Computed values

orthorhombic LiGaSe2 by DFT (PBE) -> volume per atom 24 Å³ per atom [expt.: volume 22.98 Å³/atom (diffraction)]
Cs2CrO4 [No. 62] by PBE+D3 -> volume per atom 22 Å³ per atom [expt.: volume 20.71 Å³/atom (diffraction)]
tetragonal zircon BiVO4 [I41/amd] by PBE0 -> E_form -2.0 eV per atom
CsCuZrS3 [No. 63] by r2SCAN+rVV10 -> E_form -1.5 eV per atom
Er2CdS4 [No. 227] by DFT (PBEsol) -> volume per atom 24 Å³ per atom [expt.: volume 24.42 Å³/atom (diffraction)]
lime (CaO) by HSE06+D3 -> C33 256 GPa, C44 81.3 GPa, C66 81.3 GPa [expt.: C44 80 GPa (Brillouin scattering)]
Sc5Ga3 [No. 193] by HSEsol -> E_form -0.6 eV per atom [expt.: formation enthalpy -475.2 kJ/mol (powder, 298 K, direct synthesis calorimetry)]
Heusler Pd2TiIn by LAK -> μ_spin(Ti) 0.00 Bohr magnetons
ZnS2 [Pa-3] by PBE+D3 -> calculated minimum direct band gap 1.60 eV
CsDyCdSe3 [No. 63] by r2SCAN+D4 -> E_form -1.6 eV per atom
cubic CaF2 by optB88-vdW -> TO phonon frequency at Γ 255 cm^-1 [expt.: zone-centre TO phonon 272 cm⁻¹ (fluorite, 100 K)]
Ti2AlN [No. 194] by DFT (LDA) -> volume per atom 13 Å³ per atom
CrF3 [No. 167] by r2SCAN+rVV10 -> calculated minimum direct band gap 3.05 eV
Os2Si3 [No. 60] by optB86b-vdW -> E_form -0.4 eV per atom [expt.: formation enthalpy -49.5 kcal/mol (298 K)]
MoBr3 [No. 59] by vdW-DF3-opt2 -> lattice parameter along the a axis 6.000 Å, cell parameter along the b axis 11.324 Å, lattice parameter c 6.549 Å [expt.: a = 6.06, b = 11.423, c = 6.595 Å (diffraction, on the paper's own axes)]
SrCu2O2 [I41/amd] by DFT (PBEsol) -> volume per atom 14 Å³ per atom
Zr3Al [No. 221] by vdW-DF2 -> G (polycrystalline average) 49.8 GPa, Young's modulus of a randomly oriented polycrystal 127 GPa, effective isotropic Poisson ratio 0.272, C11 136 GPa, C12 70.9 GPa, C13 70.9 GPa [expt.: Young's modulus 135 GPa (L1_2)]
CsCl-type HfCo by BEEF-vdW, with its ensemble's spread -> E_form -0.4 eV per atom [expt.: formation enthalpy -85.6 kJ/mol (298 K, direct synthesis calorimetry)]
cementite-type Pd3Si by OFR2 -> lattice parameter along the a axis 5.780 Å, cell parameter along the b axis 7.520 Å, lattice parameter c 5.265 Å [expt.: a = 5.735, b = 7.555, c = 5.26 Å (diffraction, on the paper's own axes)]
spinel ZnCr2Se4, on the r2SCAN structure by LC-ωPBE -> calculated VBM–CBM gap 5.5 eV [expt.: optical gap 1.28 eV (spinel, absorption edge)]
zinc-blende AlAs by MS2 -> volume per atom 23 Å³ per atom [expt.: volume 22.67 Å³/atom (diffraction)]
Zn3As2 [P42/nmc] by vdW-DF2 -> calculated VBM–CBM gap 0.0 eV [expt.: Zn3As2 (I41/acd): band gap 1.0 eV]
magnesite (MgCO3) by optB88-vdW -> lattice parameter along the a axis 4.664 Å, lattice parameter c 14.990 Å [expt.: a = 4.633, c = 15.016 Å (magnesite, synthetic)]
CeRu2Si2 [No. 139] by RPBE -> volume per atom 17 Å³ per atom [expt.: volume 17.15 Å³/atom (diffraction)]